When a nanosheet of WSSe is calculated with r2SCAN meta-GGA (remark: doubtful), the ionisation energy is 5.98 eV.
We ran MACE-MPA-0 (machine-learned potential) on a P atom occupying a Te lattice site in magnesium telluride (#36) (under +1.5% of biaxial strain in the (10-10) plane, 1 in 16) and found that its substitutional energy is 0.82 eV.
We ran PBE+D3(BJ) on a nanosheet of scandium chloride (#148) (4 layers) and found that its calculated electronic band gap is 3.72 eV.
When GeSi11 (Cm) is calculated with PBE0, the calculated largest energy gap near the Fermi level is 1.899 eV and the calculated energy of the lowest unoccupied state relative to the highest occupied state is 1.899 eV.
When Cs3Bi2AsF18 (#147) is calculated with DFT-LDA, the atomic volume is 16.1 Å3/atom.
Experiment gives the (110) surface of GaAs (F-43m) a surface energy of 0.86 J/m² (zinc-blende, (110) face). When the (110) facet of cubic gallium arsenide (10.2 Å film) is calculated with DFT (PBEsol) (remark: doubtful: it includes the strain energy of another functional's geometry), the surface energy is 0.72 J/m^2.
When a Se atom occupying a P lattice site in hexagonal molybdenum phosphide (under -0.8% of biaxial strain in the (0001) plane, 12.5% Se) is calculated with DFT (PBE), the D(E) averaged from about 0.4 eV below to about 0.4 eV above EF is 0.387 states/eV per atom.
We ran DFT (PBEsol) on the (010) facet of Cd3SeTe2 (#44) (13.5 Å film) and found that its electron affinity χ is 4.23 eV.
We ran GW (G0W0 from PBE) on antifluorite lithium selenide and found that its calculated electronic band gap is 4.39 eV.
We ran DFT (PBEsol) on the (110) surface of AlN (F-43m) (18.6 Å film) and found that its surface energy is 2.44 J/m^2.
We ran DFT-LDA on the (11-20) facet of RbScO2 (#166) (4.8 Å film) and found that its surface energy is 1.25 J/m^2.
We ran PET-OMat-S (machine-learned potential) on the (010) surface of WMo (Cmme) (4.4 Å film) and found that its surface energy is 2.84 J/m^2.
We ran PET-OMat-S (machine-learned potential) on ordered NiGe0.25Si0.75 (#25) and found that its Hill-averaged shear modulus GH is 52.45 GPa, its E_Hill is 142.0 GPa and its VRH Poisson's ratio is 0.354.
We ran MACE-MPA-0 (machine-learned potential) on a neutral Sc vacancy (site 2 of 2) in Sc2GaAlO6 (R3) (40-atom cell, from the pure elements) and found that its formation energy E_f is 11.43 eV.
We ran DFT (PBEsol) on Al4AsPSb2 (Pm) and found that its atomic volume is 25.3 Å3/atom.
In experiments on CrSb2 (Pnnm), the ordered moment is 1.9 μB (orthorhombic marcasite, for Cr, neutron diffraction). We ran DFT (PBEsol) on marcasite chromium diantimonide (remark: not the ground state; doubtful: it relaxed to a cell whose proportions differ from the given one's by over 8%) and found that its D(E) averaged from about 0.2 eV below to about 0.2 eV above EF is 0.550 states/eV per atom, its spin polarisation in the vicinity of the Fermi level is -92.52 % and its maximum spin magnetic moment on a single atom is 2.053 Bohr magnetons.
When MgZnSn2O6 (R3) is calculated with r²SCANh (remark: doubtful: it includes the strain energy of another functional's geometry), the energy relative to the composition-weighted average of ZnSnO3 and MgSnO3 in their R32 forms is -3.707 meV/atom.
When Ti3TaNb2C6 (#10) is calculated with PET-OMAD-S (machine-learned potential), the vt (polycrystal) is 4.522 km/s and the Debye temperature from elastic constants is 683.1 K.
When the (001) facet of Sc2AlN3 (#139) (6.5 Å film) is calculated with DFT-LDA, the electron affinity χ is 2.76 eV.
When a neutral As monovacancy in palladium diarsenide (#139) (27-atom cell) is calculated with PBE+D3(BJ), the D(E) averaged from about 0.4 eV below to about 0.4 eV above EF is 0.374 states/eV per atom.
When the (010) facet of lanthanum yttrium oxide (#11) (3.8 Å film) is calculated with DFT (PBEsol), the surface energy is 1.01 J/m^2.
When a nanosheet of ordered Zr0.75Ti0.25Se2 (#25) (2 layers) is calculated with PBE+D3(BJ), the cleaving energy is 0.44 J/m^2.
When a Pd atom occupying a Pt lattice site (9-fold site) in NbPt2Al3 (#26) (25% Pd) is calculated with DFT (PBE), the D(E) averaged from about 0.4 eV below to about 0.4 eV above EF is 0.463 states/eV per atom.
We ran DFT (PBEsol) on the (100) surface of CoB (Pnma) (7.6 Å film) and found that its vacuum work function is 4.43 eV.